First-principles data

Formula	Symmetry	System	Method	Remark	Result	lab value
calcium zinc selenide (CaZn3Se4)	Amm2	-	GGA-PBE	-	atomic volume 27.7 Å³ per atom	-
V2Se3Te	Pmn21	-	PBE+D3(BJ)	-	DOS near EF (about ±0.4 eV) 0.542 states/eV per atom; near-EF spin polarization -18.90 %; highest spin magnetic moment among all atomic sites 0.808 μB	-
Ba2Zr2Se3Te3	P-6m2	-	GGA-PBEsol	-	formation energy -1.40 eV per atom	-
θ-dinickel silicide	-	-	r²SCAN	-	ρ_calc 7.552 g/cm3; average distance from each atom to its closest neighbor 2.311 Å; cell parameter a 3.873 Å; unit-cell parameter c 4.925 Å; average distance from the Si site to its 11 nearest neighbors 2.450 Å	density 7.91 g/cm³ (θ, hexagonal, high-temperature), a = 3.836, c = 4.948 Å (diffraction)
Li2TiMoO6	R3	-	GGA-PBE	without LO-TO splitting	ω_max(Γ) 862 1/cm	-
Cd3Zn3TeS2Se3	P31m	-	GGA-PBE	-	elastic stiffness c13 32.16 GPa; elastic stiffness c33 95.37 GPa; elastic stiffness c44 16.88 GPa; isotropic Poisson ratio (VRH) 0.327; polycrystalline longitudinal elastic wave velocity vl 3.864 km s⁻¹; transverse sound velocity vt of the polycrystalline aggregate 1.959 km s⁻¹	-
La4Y2O9	R3	+1% biaxial strain in the (0001) plane, other dimensions held	GGA-PBEsol	without LO-TO splitting	ω_max(Γ) 530 1/cm	-
zincblende gallium antimonide	F-43m	(110) in-plane biaxial strain of +1.5%	PET-OMat-S+D3(BJ) (machine-learned potential)	without LO-TO splitting	ω_max(Γ) 218 1/cm	unstrained GaSb (zinc blende, F-43m): highest zone-centre phonon 225.6 cm⁻¹ (Raman scattering)
barium calcium titanium oxide (BaCaTi2O6)	Pmm2	-	HSE03	-	theoretical band-gap energy 3.14 eV	-
thortveitite-type cadmium pyroarsenate	-	(001) in-plane biaxial strain of +1.5%	LDA	-	harmonic average of the effective mass of holes over crystal directions 1.656 m_e; strain energy 1.822 meV/atom; mean biaxial stress (tension positive) 1.442 GPa	-
BeSbSe3	R-3	-	PET-OMAD-S+D3(BJ) (machine-learned potential)	-	formation energy -0.08 eV per atom	-
CuZnO2	P-4m2	+3% biaxial strain in the (001) plane	GGA-PBEsol	-	DOS near EF (about ±0.2 eV) 0.602 states/eV per atom	-